Computed values

[PET-OMAD-S (machine-learned potential)] ZrNbCN (P4/mmm), SL with (m, n) = (3, 3): volume = 11.5 Å³/atom
[AM05] TaNbW2C2N2 (Pmm2), SL with (m, n) = (1, 1) (remark: doubtful: it includes the strain energy of another functional's geometry): formation energy = -0.71 eV/atom
[revPBE+D3(BJ)] InS, free-standing 2D crystal, bilayer, 180° twist, S on top of S: electron affinity = 4.53 eV
[PBE] KNaTaNbO6 (R3), 1 + 1 superlattice: density = 5.543 g/cm³, mean distance to the nearest neighbour = 2.081 Å, lattice constant a = 5.669 Å, lattice constant c = 13.95 Å, mean distance from Na to its 6 nearest neighbours = 2.726 Å, mean distance from K to its 6 nearest neighbours = 2.798 Å
[LDA] ScBiSe2Te, free-standing 2D crystal, double layer, 180° relative rotation, Te over a deeper Se site (remark: doubtful): ionization potential = 4.10 eV
[HSE06] PbHgTe2, free-standing 2D crystal, parallel-stacked bilayer, Te on top of Te (remark: doubtful): electron affinity = 4.45 eV
[PBEsol] CdZnSeS (R3m): calculated band gap = 0.55 eV [observed: Cd0.5Zn0.5S0.5Se0.5 (wurtzite, P63mc): band gap 2.43 eV (film, 300 K, optical transmission)]
[PBEsol] Mg2CdP2 (P-4m2): formation energy = -0.38 eV/atom
[PBEsol] CaBi2 (Cmcm): formation energy = -0.59 eV/atom
[LDA] HfNbSi2C4 (P3m1), 1 + 1 superlattice: density of states within about 0.4 eV of the Fermi level = 0.304 states/eV per atom
[WC] TaNbCN (P3m1), SL with (m, n) = (2, 2) (remark: doubtful: it includes the strain energy of another functional's geometry): formation energy = -0.80 eV/atom
[PBE] TiTaSi4 (F222): volume = 14.4 Å³/atom
[PBE] NbW2CrAsP (P4mm), SL with (m, n) = (1, 1): volume = 15.2 Å³/atom
[PBEsol] HCdOCl (P63mc) (remark: doubtful): hole mass (harmonic mean over directions) = 1.563 m_e
[PBEsol] BaPtAl (P-6m2): lattice constant a = 4.319 Å, lattice constant c = 4.930 Å, density = 7.493 g/cm³, mean distance to the nearest neighbour = 2.831 Å, mean distance from Ba to its 12 nearest neighbours = 3.506 Å
[PBE] ordered GaP0.75As0.25 (Amm2): electron effective mass = 0.09 m_e
[HSE06@PBE] ordered InSe0.5S0.5, free-standing 2D crystal, double layer, interlayer rotation 180°, Se at the S top site (remark: doubtful): electron affinity = 4.65 eV
[PBEsol] BaPbHf2O6 (P4/mmm): volume = 14.1 Å³/atom
[PBE] Sn2SiGeC4 (P3m1), 1 + 1 superlattice: electron effective mass = 0.33 m_e
[PBE] FeCoNi (P3m1): volume = 11.2 Å³/atom
[PBE+D3(BJ)] ZrBr2Cl2 (P-1), SL with (m, n) = (1, 1) (remark: doubtful): hole mass (harmonic mean over directions) = 1.448 m_e
[PW91] ordered Si0.5Ge0.5 (Pmma), SL with (m, n) = (4, 4): calculated band gap = 0.43 eV [observed: Si0.5Ge0.5 (alloy, amorphous): optical gap 1.45 eV (film, hydrogenated a-Si,Ge:H, about 50 at.% Ge, glow discharge, Tauc plot)]
[LDA (VWN)] CoPdNi2Ge2Si2 (Pmm2), 1 + 1 superlattice: density of states within about 0.4 eV of the Fermi level = 0.271 states/eV per atom
[r2SCAN] NaAgCl2 (P4/nmm), 2 + 2 superlattice: hole mass (harmonic mean over directions) = 0.755 m_e
[SevenNet-0 (machine-learned potential)] CoNiAsP (P-3m1), SL with (m, n) = (2, 2): shear modulus (Hill average) = 31.39 GPa, Young's modulus (Hill average) = 88.61 GPa, elastic constant C11 = 236.9 GPa, elastic constant C12 = 193.6 GPa, elastic constant C13 = 126.4 GPa, elastic constant C33 = 184.8 GPa
[PET-OMat-S (machine-learned potential)] GaAlBiSb (P3m1), 3 + 3 superlattice: volume = 31.9 Å³/atom
[PBE+D3(BJ)] MoS2, free-standing 2D crystal, parallel-stacked bilayer, S on top of S: electron affinity = 4.16 eV
[PBEsol] CoCuAs4 (P-1): density of states within about 0.4 eV of the Fermi level = 0.343 states/eV per atom
[PET-MAD-S 1.6 (machine-learned potential)] ordered Ba0.5Sr0.5Cl2 (P4/mmm), SL with (m, n) = (1, 1): volume = 30.7 Å³/atom
[PBE] CsKPtC2 (P2/m), SL with (m, n) = (1, 1): hole mass (harmonic mean over directions) = 0.426 m_e
[r2SCAN] delafossite ScAgO2 (R-3m): density = 5.532 g/cm³, mean distance to the nearest neighbour = 2.086 Å, lattice constant a = 3.213 Å, lattice constant c = 18.62 Å, mean distance from Sc to its 6 nearest neighbours = 2.121 Å [observed: a = 3.211, c = 18.538 Å (3-layer polytype, powder)]
[PBE] NaTi2O3 (P-3m1) (remark: doubtful: the average over energy may be far from the value at the Fermi level itself, and can even change the other way): density of states within about 0.4 eV of the Fermi level = 0.347 states/eV per atom